{"formula": "monoclinic InGaBP3", "sg": "Cm", "xc": "GGA-PBEsol", "average volume per atom [Å^3/atom]": 18}
{"formula": "MnAuCuAl", "sg": "F-43m", "xc": "GGA-PBEsol", "average volume per atom [Å^3/atom]": 14}
{"formula": "monoclinic InAl4As3Sb2", "sg": "C2", "xc": "GGA-PBEsol", "average volume per atom [Å^3/atom]": 26}
{"formula": "rhombohedral InGa3AsSb3", "sg": "R3m", "xc": "GGA-PBEsol", "average volume per atom [Å^3/atom]": 29}
{"formula": "tetragonal MgBeSn2As4", "sg": "I-4", "xc": "HSE", "average volume per atom [Å^3/atom]": 25}
{"formula": "NbPb2", "sg": "Fddd", "xc": "PET-MAD-S 1.6 (machine-learned potential)", "average volume per atom [Å^3/atom]": 24}
{"formula": "triclinic CuAgGeS3", "sg": "P1", "xc": "PET-OMAD-S (machine-learned potential)", "average volume per atom [Å^3/atom]": 20}
{"formula": "monoclinic Mg2Sn2GeO8", "sg": "C2", "xc": "HSE", "average volume per atom [Å^3/atom]": 12}
{"formula": "monoclinic Sn2ReWS6Se2", "sg": "Cm", "xc": "r2SCAN+D3(BJ)", "average volume per atom [Å^3/atom]": 21}
{"formula": "monoclinic Ag4Au5Cu", "sg": "P2/m", "xc": "HSE", "average volume per atom [Å^3/atom]": 17}
{"formula": "tetragonal Au4Cu3", "sg": "I4/mmm", "xc": "r²SCAN", "average volume per atom [Å^3/atom]": 15}
{"formula": "tetragonal TaTiV2Si2", "sg": "P4mm", "xc": "GGA-PBEsol", "average volume per atom [Å^3/atom]": 14}
{"formula": "monoclinic Tl2HfBr2I4", "sg": "C2/m", "xc": "PET-MAD-S 1.6 (machine-learned potential)", "average volume per atom [Å^3/atom]": 38}
{"formula": "Fr3HF2", "sg": "P-3m1", "xc": "PET-MAD-S 1.6 (machine-learned potential)", "average volume per atom [Å^3/atom]": 31}
{"formula": "orthorhombic FeAl", "sg": "Imma", "xc": "r2SCAN+rVV10", "average volume per atom [Å^3/atom]": 13, "expt.": "FeAl (Pm-3m): volume 12.32 Å³/atom (diffraction)"}
{"formula": "rhombohedral ScCrAs2", "sg": "R-3m", "xc": "GGA-PBEsol", "average volume per atom [Å^3/atom]": 18}